Fe8Ga2Ge (C2/m) | r²SCAN | volume: 12 Å^3/atom
BiTe (P-3m1) | r2SCAN+D4 | volume: 35 Å^3/atom; vs expt.: volume = 33.89 Å³/atom (diffraction)
Au5Sn4Sb (R-3m) | r²SCAN | volume: 23 Å^3/atom
AlSrGeF (P3m1, no. 156) | r²SCAN | volume: 21 Å^3/atom